HSEsol predicts that O4ScTa (space group P-4m2) has a calculated direct band gap of 4.337 eV.
HSE06@PBE predicts that 1T-Se2Sn (-2.25% [1-100] uniaxial strain, lateral dimensions fixed) has a calculated direct band gap of 1.681 eV. Measurements on unstrained Se2Sn (CdI2 type (C6), P-3m1) find a smallest direct gap of 1.62 eV (direct transition, optical absorption).
PBEsol predicts that ordered Ge0.5Si0.5O2 (space group Cmmm) (+0.75% strain applied along the [100] axis) has a lowest zone-center optical phonon frequency (negative if imaginary) of 183.8 cm-1 and an average ε_∞ of 3.893.
r²SCAN+rVV10 predicts that MoSe8TiW2 (space group Pmm2) (ε_biax = +2% in the (010) plane) has a N(E) within ~0.4 eV of E_F of 0.252 states/eV per atom.
LDA gives TiNbN2 (space group P4/mmm) (remark: doubtful: it includes the strain energy of another functional's geometry) an energy difference ΔE with respect to the P-6m2 phase of -78.45 meV atom⁻¹.
PBE gives RuB4 (space group Pnnm) (-1.2% uniaxial strain along [100]) a unit cell dimension a of 4.700 angstrom, a unit cell dimension b of 5.549 angstrom, a c of 3.149 angstrom, a crystal density of 5.835 g/cc, a mean distance to the closest neighbouring atom of 1.801 angstrom and a smallest first-neighbour distance of boron of 1.725 angstrom.
PBE predicts that CoCrSi (space group Pnma) has a unit cell dimension a of 5.792 angstrom, a unit cell dimension b of 3.656 angstrom and a c of 6.745 angstrom. When it is measured, a = 5.772, b = 3.664, c = 6.775 Å (powder, Guinier X-ray diffraction, on the paper's own axes).
PBEsol predicts that groutite (HMnO2) (initial structure Pmc2_1) (remark: not the ground state) has a magnetization M of 1.00 Bohr magnetons per atom.
vdW-DF gives Rh2S3 (space group R-3c) (at 3 GPa) a lowest zone-center optical phonon frequency (negative if imaginary) of 147.6 cm-1.
PBEsol predicts that trigonal Te (space group P3_221) has a bulk modulus K of 39 GPa. In the lab, Te (P3221) shows a bulk modulus of 23 GPa (298 K).
r²SCAN gives Al2SbAs (space group P-4m2) an average electron effective mass of 0.18 m₀.
r²SCAN predicts that a 2D sheet of ordered W0.5Mo0.5Se2 (in-plane ε_xx = ε_yy = +3%) has an ionization potential (IP) of 5.49 eV.
LDA gives CoNi2Si6 (space group Immm) a unit cell dimension a of 3.760 angstrom, a unit cell dimension b of 5.322 angstrom, a c of 11.26 angstrom, a crystal density of 5.084 g/cc, a mean distance to the closest neighbouring atom of 2.290 angstrom and a smallest first-neighbour distance of nickel of 2.306 angstrom.
PBEsol predicts that CCdGeS (space group Pmm2) has a lowest zone-center optical phonon frequency (negative if imaginary) of 95.02 cm-1.
LDA predicts that Nb2W2Se7Te (space group Cm) (-3% biaxial strain in the (100) plane) (remark: doubtful) has a N(E) within ~0.4 eV of E_F of 0.511 states/eV per atom.
PBEsol predicts that Pb2ZrTiO6 (space group P4mm) has a harmonic average of the effective mass of holes over crystal directions of 0.512 m₀.